Computed values

With MACE-MPA-0 (machine-learned potential), we obtain for MnFeIn4O8 (F-43m) (+2% biaxial strain in the (001) plane) (remark: not the ground state) a strain energy of 5.603 meV per atom and an average in-plane stress (tensile positive) of 3.193 GPa.
Calculations on Zn₃InAlO₆ (R3m, rhombohedral) with GGA-PBEsol yield a V/N of 11.9 Å^3/atom.
With GGA-PBE, we obtain for GaVC₂ (P3m1, trigonal) (-1.5% [0001] uniaxial strain) a mh* (harmonic average over directions) of 0.738 m0, a strain energy of 1.892 meV per atom and a σ_uniaxial (tensile > 0) of -3.225 GPa.
Calculations on KNi₂PBr (I4mm, tetragonal) (external pressure of 3 GPa) with GGA-PBE yield a DOS within ~0.2 eV of EF of 0.685 states/eV per atom.
Calculations on In₃Ga₂P₂As₃ (R3m, rhombohedral) with r²SCAN yield a V/N of 25.1 Å^3/atom.
With HSE, we obtain for a free-standing 2D crystal of ScSb₃Se₂Te₄ (+1.2% in-plane uniaxial strain perpendicular to the shortest lattice vector) a theoretical minimum direct energy gap of 1.594 eV.
Calculations on a free-standing 2D crystal of Sb₂Te₃ (+4% in-plane uniaxial strain perpendicular to the shortest lattice vector) with LDA yield a theoretical bandgap energy of 0.71 eV.
With r²SCAN, we obtain for Hf2Sn3O10 (Cmmm) a conduction-band effective mass of 0.36 m0.
With MACE-MPA-0+D3(BJ) (machine-learned potential), we obtain for Cu₂InScO₄ (P3̄1m, trigonal) a V/N of 13.5 Å^3/atom.
With SevenNet-l3i5+D3(BJ) (machine-learned potential), we obtain for BaSrTe₂O₆ (Pm, monoclinic) (+3% (001) biaxial strain) a V/N of 18.3 Å^3/atom.
Calculations on a free-standing 2D crystal of As₂SeS₂ (strained -1% along both in-plane axes) with GGA-PBE yield an ionization potential of 5.66 eV.
Calculations on Ta2NbCN2 (P3m1) with PET-OMAD-S (machine-learned potential) (remark: without LO-TO splitting) yield a highest optical phonon frequency at Γ of 658 cm-1.
With rigid-ion Morse (force field), we obtain for pyrophanite (MnTiO₃) a V/N of 11.2 Å^3/atom. In experiments on it, the volume is 10.89 Å³/atom (diffraction).
Calculations on CdZrCSe (P3m1) with GGA-PBE yield a theoretical density of 5.224 g/cc, a mean nearest-neighbour distance of 2.236 Å, a lattice parameter along the a axis of 4.041 Å, a length of lattice vector c of 6.621 Å and an average Cd-site bond length (3 nearest neighbors) of 2.357 Å.
Calculations on SrNiOS (Pmmm, orthorhombic) with BLYP yield a DOS within ~0.2 eV of EF of 0.713 states/eV per atom and an average vF of 2.815 10⁵ m/s.
Calculations on La₂Cu₂ZnSn (Pc, monoclinic) with GGA-PBEsol yield a theoretical density of 7.421 g/cc, a mean nearest-neighbour distance of 2.632 Å, a lattice parameter along the a axis of 6.210 Å, a unit-cell parameter b of 6.448 Å, a length of lattice vector c of 7.926 Å and a ∠(a, c) of the conventional cell of 123.9 degrees.